formula	space group	system	theory	volume [Å³/atom]	experiment
CuAgRb2Te2	#187	-	r2SCAN50	32.6	-
Sn2PtSe6	C2/m	+2% biaxial strain in the (001) plane	r2SCAN+rVV10	25.3	-
V$_{7}$Cu	I4/mmm	-	MACE-MPA-0 (machine-learned potential)	13.1	-
HgZnSSe	R3m	+1.5% biaxial strain in the (0001) plane	DFT-PBEsol	24.2	-
Sn3CuAg2	R-3c	-	SevenNet-l3i5 (machine-learned potential)	22.4	-
Cu$_{6}$In$_{2}$BiSb	P$\bar{6}$m2	-	DFT-r2SCAN	17.9	-
černýite (Cu$_{2}$CdSnS$_{4}$)	-	-	DFT-r2SCAN	21.2	-
HfCo$_{2}$P$_{2}$	I4/mmm	-	MACE-MPA-0 (machine-learned potential)	12.5	-
Cu$_{2}$CdSnTe$_{4}$	I$\bar{4}$2m	+1.5% [100] uniaxial strain	DFT-PBEsol	29.6	-
Co5Al6	Immm	-	DFT-r2SCAN	12.1	-
ordered AlP$_{0.5}$As$_{0.5}$	R3m	-	GFN1-xTB (tight binding)	21.4	-
WPd6Ga	P4/mmm	+1% biaxial strain in the (100) plane	DFT-PBEsol	14.6	-
Ti$_{6}$Al$_{2}$PN	C2/m	-	DFT-HSE06	15.0	-
Si$_{2}$CO$_{6}$	C222	-	DFT-PBEsol	11.6	-
PrNiSi	I4$_{1}$md	-	SevenNet-0 (machine-learned potential)	19.8	-
Sb$_{3}$S$_{3}$O	P6$_{3}$/m	-	SG4	23.1	-
Zr5TaRu8Ga2	P2/m	-	SevenNet-l3i5 (machine-learned potential)	16.6	-
Ni$_{2}$AuCuIn$_{2}$	P3m1	-	DFT-PBEsol	15.0	-
Bi$_{2}$O$_{3}$	P$\bar{4}$2$_{1}$c	+1% [110] uniaxial strain	DFT-PBEsol	16.9	unstrained Bi2O3 (P-421c): volume = 16.91 Å³/atom (diffraction)
cadmoselite (CdSe)	-	-	Stillinger-Weber (force field)	27.7	volume = 28.05 Å³/atom (diffraction)
Mn2SiGe	P21	-	DFT-PBEsol	11.8	-
Co5Pd3	Pmm2	-	PET-OMat-S (machine-learned potential)	12.7	-
Cu$_{4}$In$_{3}$Sn$_{3}$Sb$_{2}$	R3m	-	DFT-HSE06	22.2	-
β-FeSi$_{2}$	-	-	DFT-PBEsol	12.2	volume = 12.54 Å³/atom (diffraction)
Lu3Sc3Al2N	Fmm2	-	HISS	21.0	-
KVO$_{2}$	C2/m	-	PET-OMat-S (machine-learned potential)	13.0	-
Ta2Ni2Zn3	C2/m	-	DFT-PBEsol	13.7	-
Ag$_{3}$TlZrS$_{4}$	P$\bar{4}$3m	-	DFT-r2SCAN	27.4	-
ordered Sn$_{0.5}$Si$_{0.5}$C	Pmm2	-	DFT-r2SCAN	15.8	-
FeRu$_{5}$Sn$_{6}$	C2/m	-	HISS	19.2	-
Cs$_{2}$Cu$_{2}$HfSe$_{4}$	C222	-	DFT-r2SCAN	28.8	-
TiMo3Se6Te2	Imm2	+2.25% biaxial strain in the (010) plane	rev-vdW-DF2	22.6	-